Simulation summary

Q: What does r2SCAN give for NaCa₂ScO₄ (I4/mmm)?
A: The density is 3.49 g/cm³ and the cohesive energy is 5.69 eV/atom.

Task: estimate the r2SCAN result for BaGaSi₅ (Pnma).
Answer: root-mean-square Fermi velocity 8.71 10⁵ m/s, plasma frequency along a 0.90 eV, plasma frequency along b 5.80 eV and plasma frequency along c 1.30 eV

Task: estimate the HSE06 result for Y2CS (Fd-3m).
Answer: volume 19 Å³ per atom

Q: What does HSE06 give for Ga3Al5O12 (P1)?
A: The magnetic moment is 0.0 μB per atom.

Task: estimate the Boltzmann equation in r2SCAN result for MnSiN₂ (Pna2₁).
Answer: share of the lattice thermal conductivity that is tunnelling between modes at 300 K by the Boltzmann equation in r2SCAN 0.47 % and mean width of the phonons, as a share of their frequency, at 300 K by the Boltzmann equation in r2SCAN 0.64 %

Task: estimate the PBEsol result for HfAlAs (P4/nmm).
Answer: shear modulus 40 GPa and Young's modulus 104 GPa

Task: estimate the r2SCAN+U result for CaCo₃O(PO₄)₃ (P2₁/m).
Answer: magnetic moment 0.0 μB per atom

Task: estimate the r2SCAN+rVV10 result for Bi₂GaAsTe₆ (P3m1).
Answer: bulk modulus 30 GPa

Q: What does PBEsol give for Li₃TaO₄ (C2/m)?
A: The shear modulus is 56 GPa and the Young's modulus is 139 GPa.

Task: estimate the r2SCAN result for SrZnO₂ (P3m1).
Answer: volume 15 Å³ per atom
Experiment gives SrZnO2 (Pnma) a volume of 13.90 Å³/atom (diffraction).

Task: estimate the r2SCAN result for AuAlO₂ (R3̄m) (temperature: 300).
Answer: lattice thermal conductivity in its best direction at 300 K by the Boltzmann equation in r2SCAN 39.98 W/(m K), mean lattice thermal conductivity with one isotope of each element at 300 K by the Boltzmann equation in r2SCAN 38.23 W/(m K), share of the heat-carrying phonons' scattering that is by four-phonon collisions at 300 K by the Boltzmann equation in r2SCAN 12.3 %, free path beyond which half of the heat is carried at 300 K by the Boltzmann equation in r2SCAN 46.7 nm, lattice thermal conductivity along a at 300 K by the Boltzmann equation in r2SCAN 39.98 W/(m K) and lattice thermal conductivity along b at 300 K by the Boltzmann equation in r2SCAN 39.98 W/(m K)

Q: What does r2SCAN give for a (310) slab of CsAlO₂ (I4/mmm)?
A: The surface energy is 0.7 J/m².